Computed values

ScNiO3 [#161] by GGA-PBEsol (remark: without LO-TO splitting) => highest-frequency Γ mode without LO–TO splitting 582 1/cm
MgScHf [I4mm] by MS0 => DOS near EF (about ±0.2 eV) 0.700 states/eV per atom, mean Fermi velocity ⟨vF⟩ 2.995 10⁵ m/s
Zr4PtIn2Ga [#99] by GGA-PBEsol => DOS near EF (about ±0.4 eV) 0.718 states/eV per atom, ΔE vs. I4/mmm order -15.11 meV atom⁻¹
NbZr2Te3SSe2 [#8] by rVV10 => softest optical mode frequency at q = 0 (negative if unstable) 48.18 1/cm
CuOF [#33] by r²SCAN => DOS near EF (about ±0.4 eV) 0.384 states/eV per atom, spin polarization near the Fermi level -20.79 %, highest spin magnetic moment among all atomic sites 0.926 μB
CsAuS2O8 [#2] by LDA (remark: doubtful) => hole conductivity effective mass (directional harmonic mean) 2.885 m_0
C5H8BrIN2OSe [#2] by SevenNet-l3i5+D3(BJ) (machine-learned potential) => bulk modulus B 13 GPa
Sr3Ga2O6 [#167] by LDA (remark: doubtful: it includes the strain energy of another functional's geometry) => ΔEf -2.6 eV atom⁻¹
C14H8S2 [#14] by mBEEF (remark: doubtful) => hole conductivity effective mass (directional harmonic mean) 5.431 m_0
CaCo2Pb2 [#139] by LAK (remark: doubtful: it includes the strain energy of another functional's geometry) => ΔEf 0.5 eV atom⁻¹
C3H5N9 [P-1] by r2SCAN+D3(BJ)-ATM => volume 10 Å^3/atom [measured: volume = 9.92 Å³/atom (150 K, diffraction)]
Zr2Nb3CrN6 [P3m1], spins alternating (10-10) planes by GGA-PBEsol => DOS near EF (about ±0.4 eV) 0.464 states/eV per atom, highest spin magnetic moment among all atomic sites 1.840 μB, energy relative to the FM-initialized state 147.1 meV per Cr atom
W [Fd-3m], +1.5% biaxial strain in the (001) plane by r2SCAN+rVV10 => DOS near EF (about ±0.2 eV) 1.274 states/eV per atom
Ba2SrSb2 [#164] by HSE12 => volume 43 Å^3/atom
Co2Ag2Cu3 [#160], external pressure of 9 GPa by GGA-PBEsol => volume 12 Å^3/atom
SrCa2Te3 [#15] by B1WC (remark: doubtful: it includes the strain energy of another functional's geometry) => ΔE vs. Immm order -0.449 meV atom⁻¹